DFT results

| compound | symmetry | system | measured | method | remark | result |
|---|---|---|---|---|---|---|
| rhombohedral Zn2Cr3GaSe8 | R-3m | neutral Zn vacancy (V_Zn), 28-atom supercell, elemental reference states | - | TM | not the ground state; doubtful: it includes the strain energy of another functional's geometry | energy of formation 1.92 eV |
| CuAu-type CuInS2 | - | - | CuInS2 (I-42d): formation enthalpy = -221.7 kJ/mol | HSE06 hybrid DFT | - | enthalpy of formation -0.64 eV atom⁻¹ |
| hexagonal Sc3MnAl3Si2 | P-62m | - | - | HSE06 hybrid DFT | not the ground state; doubtful: it includes the strain energy of another functional's geometry | enthalpy of formation -0.58 eV atom⁻¹ |
| triclinic ordered GaTe0.125Se0.375S0.5 | P1 | Br substitutional on Se (Br_Se) (site 2 of 3), 1 of 6 replaced | - | rVV10 | - | substitutional energy 0.68 eV |